α-LaC2; PET-OMATPES (a learned potential that was trained on r2SCAN), at its own relaxed structure and not DFT's; formation energy -0.34 eV/atom; vs observed: formation enthalpy = -17 kcal/mol (298 K)
SrHfO3 (Pnma); DFT (PBE); formation energy -3.34 eV/atom; vs observed: formation enthalpy = -1784 kJ/mol (298 K, Kubaschewski's thermochemical tables)
monoclinic WO2; RPBE; formation energy -1.72 eV/atom; vs observed: formation enthalpy = -589.5 kJ/mol (298.15 K)
wurtzite BeO (P63mc); RPBE; formation energy -2.57 eV/atom; vs observed: formation enthalpy = -145.7 kcal/mol (bromellite)
orthorhombic MgCs2Ge3Se8 (No. 19); DFT (PBEsol); formation energy -0.70 eV/atom
orthorhombic RhCeAs (No. 62); DFT (r2SCAN); formation energy -1.25 eV/atom
orthorhombic In2Te3 (No. 44); PBE+D3; formation energy -0.25 eV/atom; vs observed: In2Te3 (F-43m): formation enthalpy = -47 kcal/mol (298 K)
beta-PbO2; DFT (r2SCAN); formation energy -0.95 eV/atom; vs observed: formation enthalpy = -276.6 kJ/mol (β, tetragonal, 298 K)